Nb3SnS6 (P6322): calculated and measured properties

Lattice constant c
- calculated, r²SCAN: 14.47 Å
- measured: 14.394 Å (single crystal, single-crystal X-ray diffraction)

Lattice constant a
- calculated, r²SCAN: 5.83 Å
- measured: 5.778 Å (single crystal, single-crystal X-ray diffraction)